Calculated properties

Within HSE06+D3, Heusler Co2FeSi is found to have an E_f of -0.57 eV atom⁻¹. As measured, it has a formation enthalpy of -154 kJ/mol, or -0.398 eV/atom (powder, 298 K, high-temperature direct synthesis calorimetry).